MnRh36Sn23 in R3 by DFT (r2SCAN) → formation energy -0.33 eV per atom
Ca7Ir16NbO48 in #12 by DFT (r2SCAN) → density 7.78 g/cm³, energy above competing phases 62 meV/atom, cohesive energy 5.17 eV/atom
TiSnO4(130) slab in #65 by DFT (r2SCAN) → surface energy 1.31 J/m²
KSnO2 in #2, V(Sn)^{0} by DFT (r2SCAN) → change of the net moment by a vacancy 0.00 μB
NaBa3VO6 in #167 by DFT (r2SCAN) → net magnetic moment 0.00 μB per atom
CaV2O4 in #14 by r2SCAN+U → volume 10.6 Å³ per atom [lab value: CaV2O4 (Pnma): volume 10.54 Å³/atom (diffraction)]
La2Au5Sn3 in C2/c by DFT (r2SCAN) → formation energy -0.65 eV per atom
K2Sn2Se5 in #15 by r2SCAN+rVV10 → bulk modulus 26 GPa